Simulation summary

With LAK, we obtain for NbTiB2 [Amm2] an average DOS within approximately ±0.4 eV of the Fermi level of 0.358 states/eV per atom.

With PET-MAD-S 1.6 (machine-learned potential), we obtain for the (001) surface of WMo2Si6 [C222] (6.6 Å film) a surface energy per unit area of 1.91 J/m2.

Calculations on a neutral missing arsenic atom in cubic BAs (supercell of 54 atoms) with HSE (remark: doubtful) yield a cell spin magnetic moment of 1 Bohr magnetons.

With PET-MAD-S 1.6 (machine-learned potential), we obtain for the (1 1 0) chalcopyrite AlCuS2 surface (5.7 Å thin film) a surface energy per unit area of 0.59 J/m2.

Calculations on the (100) surface of LuRu2Si2 [I4/mmm] (6.2 Å film) with GGA-PBEsol (remark: doubtful: it includes the strain energy of another functional's geometry) yield a surface energy per unit area of 2.55 J/m2.

With GGA-PBEsol, we obtain for the (10-10) AlMg surface [R-3m] (14.0 Å thin film) an average DOS within approximately ±0.2 eV of the Fermi level of 0.446 states/eV per atom.

Calculations on the (1 0 0) TaTi surface [Cmmm] (6.5 Å thin film) with GGA-PBE yield an average DOS within approximately ±0.2 eV of the Fermi level of 1.358 states/eV per atom.

With GFN1-xTB (tight binding), we obtain for Ag2BrI [P4mm] a mean atomic volume of 29.3 Å^3/atom.

Calculations on the (11-20) CSi2 surface [P3m1] (6.4 Å thin film) with Tersoff (force field) yield a surface energy per unit area of 1.73 J/m2.

With DFT-LDA, we obtain for a neutral antimony-on-bismuth antisite (site 1 of 3) in a sheet of Bi3SbTe6 (supercell of 20 atoms) a VBM depth below vacuum of 5.48 eV.

Calculations on a neutral native tellurium interstitial in 2H-MoTe2 [P63/mmc] (supercell of 24 atoms) with r2SCAN+rVV10 (remark: doubtful: the moment doesn't fit the electron count, so bands are partly filled on this k-mesh) yield a cell spin magnetic moment of 1.006 Bohr magnetons and a largest local magnetic moment (spin contribution) of 0.248 Bohr magnetons.

With PET-OMAD-S (machine-learned potential), we obtain for the (110) surface of galena (PbS) [Fm-3m] (6.3 Å film) a surface energy per unit area of 0.67 J/m2.

With GGA-PBE, we obtain for Hg2CdZnS3Se [Pmm2] a compression modulus of 52 GPa.

Calculations on PdTa2S6 [C2/m] with rev-vdW-DF2 yield an average DOS within approximately ±0.2 eV of the Fermi level of 0.132 states/eV per atom.

Calculations on the (0 1 0) ZrHf4N5 surface [Immm] (6.8 Å thin film) with GGA-PBEsol yield a vacuum work function of 2.30 eV.

Calculations on GaIn5Sb3As3 [Cm] with r²SCAN yield a mean atomic volume of 30.7 Å^3/atom.

With PET-OMat-S+D3(BJ) (machine-learned potential), we obtain for cubic perovskite TiCaO3 a compression modulus of 182 GPa. Measurements on TiCaO3 (Pnma) find a bulk modulus of 167.1 GPa (polycrystal, pulse-echo ultrasonics).

With DFT-LDA, we obtain for InTe [P63/mmc] a theoretical electronic gap between occupied and empty levels of 0.118 eV.

With GGA-PBE, we obtain for Ca3CO [Pm-3m] a polycrystalline longitudinal sound velocity of 7.051 km/s, an isotropic aggregate VS of 4.381 km/s and a Debye temperature from elastic constants of 542.9 K.

With GGA-PBE, we obtain for CdZnLi2P2 [P-4m2] an E_f of -0.51 eV atom⁻¹.

With MS2, we obtain for the (11-20) surface of Mg3SSe2 [P3m1] (8.3 Å film) (remark: doubtful: it includes the strain energy of another functional's geometry) a surface energy per unit area of 0.54 J/m2.

With GGA-PBEsol, we obtain for the (11-20) surface of In5P2As3 [R3m] (8.5 Å film) a surface energy per unit area of 0.57 J/m2.

With SevenNet-l3i5 (machine-learned potential), we obtain for a neutral Ga vacancy in Mo6GaAl [Pm-3] (32-atom cell, from the pure elements) an energy of formation of 3.22 eV.

Calculations on the (0 1 0) SnCd2O4 surface [Pbam] (10.0 Å thin film) with DFT-LDA yield a theoretical bandgap energy of 0.68 eV.

With PET-OMat-S (machine-learned potential), we obtain for TiPtSi [Pnma] a mean atomic volume of 15.0 Å^3/atom.

Calculations on Tc3Co [Pm-3m] with WC yield an E_f of 0.03 eV atom⁻¹.

Calculations on the (0 1 0) Nb2TaN3 surface [Cm] (7.3 Å thin film) with r²SCAN yield an average DOS within approximately ±0.2 eV of the Fermi level of 0.502 states/eV per atom.

With rev-vdW-DF2, we obtain for a free-standing 2D crystal of CrOCl [Pmmn] (2L) a theoretical bandgap energy of 0.63 eV. In experiments on bulk CrOCl (Pmmn), the band gap is 2.8 eV.

With HSE06@PBE, we obtain for a free-standing 2D crystal of Bi2Te2Se [R3m] (2L) a theoretical lowest direct bandgap of 0.925 eV. When bulk Bi2Te2Se (R-3m) is measured, the band gap is 0.29 eV (maximum of Bi2Te3-Bi2Se3 alloy series, near this composition).

Calculations on Zr3Hf3C2N2 [P1] with DFT-LDA yield an a of 3.233 angstrom, a length of lattice vector b of 5.617 angstrom and a unit-cell edge length c of 7.991 angstrom.

With LAK, we obtain for a neutral aluminum-on-scandium antisite (site 1 of 2) in AlGaSc2O6 [R3] (40-atom cell, μi = μi(pure element)) (remark: doubtful: it includes the strain energy of another functional's geometry) an energy of formation of 1.85 eV.

With GGA-PBEsol, we obtain for CdP2 [I4122] a theoretical largest gap near EF of 0.671 eV and a theoretical electronic gap between occupied and empty levels of 0.671 eV. As measured, CdP2 (P43212) has a band gap of 2.02 eV (single crystal, 293 K).